Calculated properties

compound & space group & system & method & remark & result & measured \\
\hline
rutile manganese(II) fluoride & No. 136 & +1.2% biaxial strain in the (001) plane & PW91 & not the ground state & calculated band gap 1.53 eV & unstrained MnF2 (rutile, P42/mnm): band gap 9.0 eV \\
Ba2BiTaO6 & No. 123 & - & DFT (PBEsol) & - & formation energy -2.43 eV/atom & - \\
CdMgSSe & P3m1 & - & DFT (PBEsol) & - & calculated smallest direct gap 1.625 eV & - \\
trigonal selenium & No. 154 & at 1.5 GPa & PET-OMat-S+D3(BJ) (machine-learned potential) & - & volume 23.9 Å³/atom & Se (P3121) at ambient pressure: volume 26.10 Å³/atom (diffraction) \\
Sr2ZrSnO6 & Amm2 & - & MACE-MPA-0 (machine-learned potential) & - & bulk modulus 134 GPa & - \\
α-CsPbI3 & Pm-3m & at 3 GPa & PW91 & - & calculated smallest direct gap 0.940 eV & - \\
rutile nickel fluoride & - & +0.8% biaxial strain in the (001) plane & DFT (PBE) & - & magnetic moment 0.00 μB/atom & - \\
CoNi2Cu2 & No. 166 & - & DFT (r2SCAN) & doubtful: it includes the strain energy of another functional's geometry & formation energy 0.02 eV/atom & - \\
GaAlPSb & No. 119 & - & PBE0 & doubtful: it includes the strain energy of another functional's geometry & energy relative to the Pmm2 order -0.021 meV/atom & - \\
Lu6Fe7Cu16 & No. 225 & - & DFT (PBE) & - & formation energy -0.07 eV/atom & - \\
Mo4SeTe7 & P3m1 & +0.5% biaxial strain in the (0001) plane & DFT (r2SCAN) & - & calculated smallest direct gap 0.612 eV & - \\
3R-molybdenum diselenide & No. 160 & - & rev-vdW-DF2 & - & calculated band gap 0.82 eV & MoSe2 (R3m): optical gap 1.54 eV (nanostructure, 1 layer, photoluminescence) \\